Simulation summary

compound & space group & case & method & remark & result & measured \\
\hline
In4AlP4As & Cm & - & PBE & - & CBM effective mass 0.06 m_e & - \\
TiMo2VS8 & P-6m2 & - & PBE+D3(BJ) & - & density ρ 4.373 g/cm3; average nearest-neighbor distance 2.389 angstrom; cell parameter a 3.180 angstrom; lattice constant c 23.72 angstrom; average Ti-site bond length (6 nearest neighbors) 2.394 angstrom & - \\
Pb4S2SeTe & Pm & +2.25% biaxial strain in the (100) plane, other dimensions held & PBE & - & calculated minimum vertical band gap 0.615 eV & - \\
NbWS4 & - & freestanding sheet, -1% uniaxial strain in its plane, at right angles to a shortest lattice vector & GFN1-xTB (tight binding) & - & density of states within about 0.2 eV of the Fermi energy 0.766 states/eV per atom; strain energy Es 0.519 meV/atom; uniaxial stress as force per unit width (positive for tension) -0.726 N/m & - \\
CsYMg8 & C2/m & - & PET-OMat-S (machine-learned potential) & - & heat of formation 0.15 eV per atom & - \\
La2MoSbSe2 & P-4m2 & at 2 GPa & LDA & - & volume 24.5 Å^3/atom & - \\
Ti2SnO6 & C222 & on the lattice of SnGe2O6 & PBEsol & - & calculated energy band gap 3.78 eV & - \\
TiSiC2 & Cm & -2.4% biaxial strain in the (001) plane & r²SCAN & - & hole effective mass (harmonic mean over directions) 0.908 m_e & - \\
Si3NbSe8 & Pm-3m & at 4.5 GPa & RPBE & - & density of states within about 0.4 eV of the Fermi energy 0.534 states/eV per atom & - \\
In2GaNAs2 & P3m1 & - & PET-MAD-S 1.6 (machine-learned potential) & - & heat of formation -0.08 eV per atom & - \\
willemite-II Si3N4 & - & - & PBE & - & bulk modulus B0 252 GPa & Si3N4 (β, P63/m): bulk modulus 236 GPa \\
AuSbAsCl & P3m1 & at 2 GPa & PW91 & - & volume 23.3 Å^3/atom & - \\
ZrCrN2 & P-6m2 & - & PBE & not the ground state & heat of formation -0.94 eV per atom & - \\
Sn3SSeTe & Cm & on the lattice of Ge3SSeTe & PBE & - & density of states within about 0.2 eV of the Fermi energy 0.188 states/eV per atom & - \\
rock-salt TiN & Fm-3m & +1.2% biaxial strain in the (001) plane & PBE & - & volume 9.8 Å^3/atom & unstrained TiN (Fm-3m): volume 9.49 Å³/atom (diffraction) \\
Sr2SnPbO6 & P4/mmm & at 2 GPa & PBE & doubtful & density of states within about 0.2 eV of the Fermi energy 0.031 states/eV per atom & - \\